{"formula": "simple cubic Sb", "case": "at 1 GPa", "measured": "Sb (R-3m): bulk modulus = 39.7 GPa (298 K, high-pressure X-ray diffraction)", "xc": "PBE+D3(BJ)", "compression modulus [GPa]": 69}
{"formula": "LaLuAl2O6", "sg": "R32", "case": "+1% uniaxial strain along [0001]", "xc": "PBEsol", "energy relative to the unstrained structure [meV per atom]": 0.998, "axial stress under uniaxial loading (tensile positive) [GPa]": 3.359}
{"formula": "In₃P₂As", "sg": "P3m1", "xc": "HSE03", "calculated E_g (direct) [eV]": 0.580}
{"formula": "AlLaPbO₄", "sg": "I4mm", "xc": "r2SCAN", "formation energy from the elements [eV atom⁻¹]": -2.87}
{"formula": "ReMoSe₄", "case": "2D slab", "xc": "PBE", "formation energy from the elements [eV atom⁻¹]": -0.41}
{"formula": "shandite-type Pb₂Rh₃Se₂", "measured": "a = 5.724 Å (X-ray diffraction), density = 10.63 g/cm³ (experimental density)", "xc": "r2SCAN", "a-axis lattice constant [Å]": 5.774, "unit-cell edge length c [Å]": 14.62, "density [g/cm^3]": 10.39, "mean distance to the closest neighbouring atom [Å]": 2.568}
{"formula": "In₂Y₃BN₆", "sg": "P4mm", "xc": "PBE", "density [g/cm^3]": 6.058, "mean distance to the closest neighbouring atom [Å]": 1.997, "a-axis lattice constant [Å]": 3.517, "unit-cell edge length c [Å]": 13.10, "mean distance between the boron site and the 2 closest atoms [Å]": 1.502}
{"formula": "ordered BiTe₀.₂₅Se₀.₇₅", "sg": "R-3m", "case": "+1% biaxial strain in the (0001) plane", "xc": "GFN1-xTB (tight binding)", "remark": "doubtful: it relaxed to a cell whose proportions differ from the given one's by over 8%", "energy relative to the unstrained structure [meV per atom]": 1.803, "direction-averaged in-plane stress σ_ip (positive for tension) [GPa]": 1.259}